Computed values

Within r²SCAN, SnSi5C6 [R3] (-3% uniaxial strain along [0001], other dimensions held) is found to have a calculated direct band gap of 3.268 eV.
Within evGW0@r2SCAN, rock-salt KBr [Fm-3m] (+3% uniaxial strain along [111]) is found to have a calculated direct band gap of 7.682 eV. In experiments on unstrained KBr (Fm-3m), the band gap is 7.6 eV.
Within r2SCAN+D3(BJ), C5H10N2O6 [P2_1] (at 8 GPa) is found to have a calculated direct band gap of 5.164 eV.
hexagonal tungsten disilicide (+1.6% uniaxial strain along [1-100], other dimensions held) was studied in v2-sregTM (remark: doubtful: the gap is so narrow that the bands may be crossed or inverted), where its calculated direct band gap equals 0.632 eV.
stannite-type Cu2CdSnTe4 (+1.5% uniaxial strain along [100]) was studied in r2SCAN0, where its calculated direct band gap equals 1.389 eV.
Within GW (G0W0 from r2SCAN), HgGaCl4 [P-1] (+2.4% uniaxial strain along [100]) is found to have a calculated direct band gap of 5.379 eV.
Zn10SeSTe8 [C222] was studied in HSE06, where its calculated direct band gap equals 2.171 eV.
stannous oxalate [C2/c] was studied in B1WC, where its calculated direct band gap equals 3.747 eV.
chalcopyrite cadmium silicon phosphide (-2.4% uniaxial strain along [110], other dimensions held) was studied in r2SCAN0+SOC, where its calculated direct band gap equals 2.784 eV. In experiments on unstrained CdSiP2 (I-42d), the smallest direct gap is 2.71 eV (300 K, reflectance spectra).
GaAl3SbAs3 [P3m1] was studied in HSE06, where its calculated direct band gap equals 0.699 eV.
InAsS4 [I-4] was studied in HSE06, where its calculated direct band gap equals 3.452 eV, its directionally averaged hole effective mass (harmonic mean) equals 1.007 m_e, its VRH shear modulus G equals 10.33 GPa, its VRH Young's modulus equals 25.62 GPa, its second-order elastic constant C11 equals 28.80 GPa and its second-order elastic constant C12 equals 2.44 GPa.
Within r²SCAN, CdMg7S5Se3 [P3m1] is found to have a calculated direct band gap of 2.850 eV.
chalcopyrite silver gallium telluride was studied in r2SCAN0, where its calculated direct band gap equals 2.012 eV. Experiment gives it a band gap of 1.32 eV (chalcopyrite, direct).
Within r2SCANh, MgWN2 [P6_3/mmc] is found to have a calculated direct band gap of 2.398 eV.
Within B3PW91, RhBiSe [P2_13] (at 1.5 GPa) is found to have a calculated direct band gap of 1.652 eV and a median optical excitation energy of 3.165 eV.
PbHfN2 [P4/nmm] was studied in HSE06, where its calculated direct band gap equals 1.284 eV and its directionally averaged hole effective mass (harmonic mean) equals 0.270 m_e.
perfluoropentacene [P2_1/c] (-3% biaxial strain in the (010) plane, other dimensions held) was studied in HSE12, where its calculated direct band gap equals 1.243 eV and its directionally averaged hole effective mass (harmonic mean) equals 2.283 m_e. As measured, C22F14 (P21/c) has an optical gap of 1.78 eV (film, spectroscopic ellipsometry).
Within DD-r2SCANH, C24H12B2N4S4 [P-1] (at 0.5 GPa) (remark: doubtful: the k-mesh, or the interpolation on it, may be too coarse) is found to have a calculated direct band gap of 1.505 eV.
Within HSE06+D3, AlSbSe [P2_1/m] is found to have a calculated direct band gap of 2.286 eV.
Within PBEsol, YGaBr6 [Fm-3m] is found to have a calculated direct band gap of 0.866 eV.
LaFCl2 [P6_3/mmc] (+1.6% biaxial strain in the (0001) plane) was studied in rev-vdW-DF2 (remark: doubtful: two programs disagree under rev-vdW-DF2), where its calculated direct band gap equals 4.300 eV.
Within r²SCAN, Bi2InS4I [C2/m] is found to have a calculated direct band gap of 1.691 eV.
C8H22N2O20 [P-1] (at 1.5 GPa) was studied in optB86b-vdW (remark: doubtful: the cell's symmetry or starting geometry may have kept it from a lower structure), where its calculated direct band gap equals 3.133 eV. As measured, C8H22N2O20 (P-1) at ambient pressure has an optical gap of 4.01 eV.
Ca3YNP2 [Immm] (-1.5% uniaxial strain along [001]) was studied in GW (G0W0 from HSE06), where its calculated direct band gap equals 2.007 eV.
Ge2Se3 [Pnma] was studied in r2SCAN+rVV10 (remark: doubtful: the gap is so narrow that the bands may be crossed or inverted), where its calculated direct band gap equals 0.270 eV.
SnGeSeTe [R3m] was studied in TASK, where its calculated direct band gap equals 0.736 eV.
Ni2In-type CaH2 [P63/mmc] (started as P63/mmc) was studied in HSE06, where its calculated direct band gap equals 3.479 eV and its median optical excitation energy equals 6.628 eV.
Within HSE06, Mg2Zn2SSe3 [R3m] (on the lattice of Cd2Zn2SSe3) is found to have a calculated direct band gap of 2.549 eV.
Within r²SCAN, brookite titania (+1.12% shear strain between [001] and [010]) is found to have a calculated direct band gap of 2.686 eV. Experiment gives unstrained TiO2 (brookite, Pbca) a band gap of 3.2 eV (approximate).
C8H10N2O3 [Cc] (at 2 GPa) was studied in DD-r2SCANH, where its calculated direct band gap equals 4.770 eV.
C12H16CdN2O8 [C2/m] (at 1.5 GPa) was studied in HSE06+D3(BJ), where its calculated direct band gap equals 4.894 eV.
Within mBEEF, NaPbLaBr6 [P3] is found to have a calculated direct band gap of 3.118 eV.